Computed values

La₅Ta₂O₁₂ [C2/m] by DFT (r2SCAN) -> modulus of rigidity (G) 55.6 GPa, Young's modulus E 148 GPa, Poisson ratio 0.33, mass per unit volume 6.98 g/cm3, incompressibility K 142 GPa, A^U 0.16
TaH6C2O2Br3 [P-1] by r2SCAN+rVV10 -> average volume per atom 14.4 Å³ per atom; vs experimental value: volume 14.38 Å³/atom (100 K, diffraction)
Zn2(PO4)(OH) [P-1] by DFT (r2SCAN) -> Zn 3d electron count per atom (filled states) 10, occupied Zn 3d band center relative to the valence band maximum -4.03 eV, H 1s electron count per atom (filled states) 0.3, occupied H 1s band center relative to the valence band maximum -6.01 eV, P 3p electron count per atom (filled states) 1.0, occupied P 3p band center relative to the valence band maximum -5.30 eV
Rb₃TaTe₂Se₂ [Fmm2] by r2SCAN+rVV10 shifted to the HSE06 gap -> refractive index n along [100] at λ = 589 nm 2.34, refractive index for 589 nm light polarised parallel to the b-axis 2.52, index of refraction for c-polarized light (589 nm) 2.38